Calculated properties

sodium hafnium chloride Na2HfCl6 (No. 148); HSE06+D3; calculated electronic band gap: 5.48 eV
CaCo2Si2 (Pnma); DFT (r2SCAN); average volume per atom: 15.7 A^3/atom
Ti2CBi (No. 166); r²SCAN+rVV10 (remark: the magnetic order is undecided); magnetization M: 0.07 μ_B/atom
indium gallium sulfide InGaS3 (No. 58); hybrid DFT (HSE06); calculated minimum direct energy gap: 2.88 eV; vs experiment: InGaS3 (P61): band gap 2.73 eV (imaging spectroscopic ellipsometry)
hafnium tungsten boride HfW2B3 (No. 63), (131) surface; DFT (r2SCAN); E_surf: 3.08 J m-2
lithium calcium oxide Li4CaO (No. 139), (110) surface; DFT (r2SCAN); E_surf: 0.53 J m-2
Ti3TeS4 (No. 166); DFT (r2SCAN); average volume per atom: 20.1 A^3/atom
tantalum palladium gallium carbide Ta3PdGa2C (No. 227); DFT (r2SCAN); average volume per atom: 14.4 A^3/atom
titanium tantalum oxide Ti22Ta2O49 (No. 25); r²SCAN+U (remark: the crystal is unstable); ΔE for O2 release: 2.51 eV per molecule
vanadium tungsten oxide VWO4 (No. 60); DFT (r2SCAN); K_0: 237 GPa
CsBe2ScAl6V2O18 (R-3m); hybrid DFT (HSE06); calculated minimum direct energy gap: 4.95 eV
EuB2O4 (C2/c); DFT (r2SCAN); average volume per atom: 11.4 A^3/atom; vs experiment: EuB2O4 (Pbcn): volume 12.34 Å³/atom (diffraction)